With LDA, we obtain for ε-FeSi [P213] (at 8 GPa) a lowest optical phonon frequency at Γ (imaginary shown as negative) of 223.6 cm⁻¹.

With LDA, we obtain for trigonal Ta2Nb2Se5Te3 [P3m1] (remark: doubtful) a N(E) within ~0.4 eV of EF of 0.774 states/eV per atom.

Calculations on monoclinic Cd5ZnS5Se [P2] ([001] axis strained by +3%, remaining dimensions unchanged) with SevenNet-l3i5 (machine-learned potential) yield a total energy per atom referenced to zero strain of 5.053 meV atom⁻¹ and a uniaxial normal stress (compression negative) of 2.092 GPa.

With WC, we obtain for hexagonal Hf3Cu4Ga2 [P-62m] a N(E) within ~0.2 eV of EF of 0.503 states/eV per atom.

Calculations on CdHgSSe [R3m] (+0.8% uniaxial strain along [0001]) with PBEsol yield a total energy per atom referenced to zero strain of 0.334 meV atom⁻¹ and a uniaxial normal stress (compression negative) of 0.502 GPa.

Calculations on hexagonal Ni6As2P [P-6] (+2.25% (0001) biaxial strain, out-of-plane dimension fixed) with PBEsol yield a N(E) within ~0.2 eV of EF of 0.696 states/eV per atom, a total energy per atom referenced to zero strain of 13.92 meV atom⁻¹ and a mean in-plane normal stress in the tension-positive convention of 8.188 GPa.

With PET-OMAD-S (machine-learned potential), we obtain for Hf2Nb5N7 [C2/m] an enthalpy of formation of -1.41 eV/atom.

With PBE+D3, we obtain for rock-salt calcium oxide (pressure: 9 GPa) (remark: doubtful) a theoretical direct band gap of 3.970 eV. Experiment gives CaO (NaCl type, Fm-3m) at ambient pressure a smallest direct gap of 6.88 eV (single crystal, 2 K, direct gap at X point).

With r2SCAN, we obtain for LiCo6P4 [P-6m2] a theoretical density of 6.696 g/cm^3, a mean distance to the closest neighbouring atom of 2.234 Å, a lattice parameter a of 6.468 Å, a c lattice constant of 3.316 Å and an avg. NN distance at the Li site (12 neighbors) of 2.713 Å.

Calculations on a freestanding sheet of Hf2ZrSe6 with r2SCAN yield an ionization potential of 5.79 eV.

Calculations on cubic SrHfO3 [Pm-3m] (+1.6% uniaxial strain along [110], other dimensions held) with HSE06@PBE yield a theoretical E_gap of 5.42 eV. In experiments on unstrained SrHfO3 (cubic perovskite, Pm-3m), the band gap is 6.1 eV.

Calculations on orthorhombic TiSnSi2O8 [Pmmm] with r2SCAN (remark: doubtful: it includes the strain energy of another functional's geometry) yield an enthalpy of formation of -2.64 eV/atom.

Calculations on a freestanding sheet of CrBr3 (chromium tribromide) with HSEsol yield a maximum local spin moment of 3.031 Bohr magnetons.

With PBEsol, we obtain for monoclinic AgCrO2 (silver chromite) [C2/m] (+0.75% equibiaxial strain in (010)) a net spin moment of 0.00 Bohr magnetons per atom.

With PBEsol, we obtain for ilmenite sodium antimonate [R-3] a cell volume per atom of 13.2 Å³/atom. Experimentally, it has a volume of 12.92 Å³/atom (diffraction).

With PBEsol, we obtain for cubic Ag (silver) [Fm-3m] an incompressibility of 120 GPa. Experimentally, it has a bulk modulus of 100.7 GPa (298 K, isothermal).

With MACE-MPA-0 (machine-learned potential), we obtain for trigonal HfTa3Al2C2 [P3m1] an enthalpy of formation of -0.60 eV/atom.

With PBE, we obtain for cubic Al3BSb4 [P-43m] a lattice parameter a of 5.996 Å, a theoretical density of 4.458 g/cm^3, a mean distance to the closest neighbouring atom of 2.489 Å, a shortest center-to-vertex distance in the Sb coordination polyhedron of 2.376 Å and a maximum distance from Sb to its first-shell neighbors of 2.678 Å.

With PBEsol, we obtain for monoclinic Sc4N3F3 [C2] a lattice parameter a of 10.13 Å, a unit-cell parameter b of 5.103 Å, a c lattice constant of 5.658 Å, a theoretical density of 3.655 g/cm^3, a mean distance to the closest neighbouring atom of 2.067 Å and a ∠(a, c) of the conventional cell of 120.0 °.

Calculations on orthorhombic ordered W0.5Mo0.5 [Cmme] (pressure: 6 GPa) with PET-OMat-S (machine-learned potential) (remark: without LO-TO splitting) yield a highest phonon wavenumber at q = 0 (without LO–TO splitting) of 257 cm⁻¹.

Calculations on beta-tetraphosphorus pentasulfide with SevenNet-l3i5+D3(BJ) (machine-learned potential) (remark: doubtful: it relaxed to a cell whose proportions differ from the given one's by over 8%) yield a cell volume per atom of 21.8 Å³/atom. In experiments on P4S5 (P21/m), the volume is 23.20 Å³/atom (diffraction).

With PBEsol, we obtain for monoclinic Fe3Ni3C2 [C2] ([001] axis strained uniaxially by -3%) a net spin moment of 0.78 Bohr magnetons per atom.

With r2SCAN, we obtain for a freestanding sheet of Bi3AsSe6 (uniaxially strained by +4.8% along a shortest lattice vector) a theoretical E_gap of 0.71 eV.

Calculations on monoclinic TiMoS3 [P2_1/m] with PBEsol yield a cell volume per atom of 16.2 Å³/atom.